First-principles data

Formula  Space group  Case  Method  Remark  Result  observed
Ni2In3  P-3m1  neutral B interstitial (B_{i}), 30 atoms per supercell  DFT (PBE)  -  largest displacement of a host atom 0.337 angstrom  -
WMoS4  Cm  ultrathin sheet, layer number N = 1  PBE+D3(BJ)  -  ionization potential 5.77 eV  -
CrVP2  Imm2  (0 1 0) surface plane, 6.3-Å-thick slab  WC  doubtful: it includes the strain energy of another functional's geometry  surface energy γ 2.84 J/m^2  -
NbWS4  P-6m2  Sc atom occupying a Nb lattice site (Sc_{Nb}), 1-in-4 replacement  PBE+D3(BJ)  -  substitution energy 0.07 eV  -
Ag3AuIn4N4I4  C2  -  DFT (PBE)  -  mass density 6.370 g/cm^3; average nearest-neighbor distance 2.334 angstrom; cell length a 7.773 angstrom; cell parameter along the b axis 12.99 angstrom; lattice parameter c 7.967 angstrom; β (conventional cell) 90.20 degrees  -
Mo2Te3S  Cm  sheet, 1 layer  DFT-LDA  doubtful  ionization potential 4.99 eV  -
Ba2ZrTiO6  Fm-3m  Hf atom occupying a Zr lattice site (Hf_{Zr}), 1-in-4 replacement  DFT (PBE)  -  theoretical widest band gap in the vicinity of the Fermi level 2.375 eV; theoretical HOMO-LUMO gap 2.375 eV  undoped Ba2ZrTiO6 (alloy, Pm-3m): band gap 3.3 eV (diffuse reflectance)
GeSi5N8  Pm  neutral antisite Ge on the N sublattice (Ge_{N}) (site 6 of 8), 28-atom host supercell, chemical potentials taken from the elemental phases  SevenNet-0 (machine-learned potential)  -  energy of formation 7.28 eV  -
rock-salt ScSe  Fm-3m  -  PET-OMat-S (machine-learned potential)  -  E_form -1.58 eV/atom  -
Bi2Sb2S3Te3  -  Sn substituting for Bi in a sheet, 1 in 4  DFT (PBEsol)  -  cell length a 4.092 angstrom; cell parameter along the b axis 7.093 angstrom; geometric thickness (center to center of the outermost atoms) 7.206 angstrom; mean dopant–neighbour distance over the 6 closest atoms 2.896 angstrom; relative variation of the area per atom -0.588 %  -
Al3PAs2  I-4m2  (1 0 0) surface plane, 8.0-Å-thick slab  revPBE  doubtful: it includes the strain energy of another functional's geometry  surface energy γ 0.67 J/m^2  -
nickel disilicide (NiSi2)  Fm-3m  (1 1 1) surface plane, 6.2-Å-thick slab  DFT (PBE)  doubtful: it includes the strain energy of another functional's geometry  surface energy γ 1.03 J/m^2  -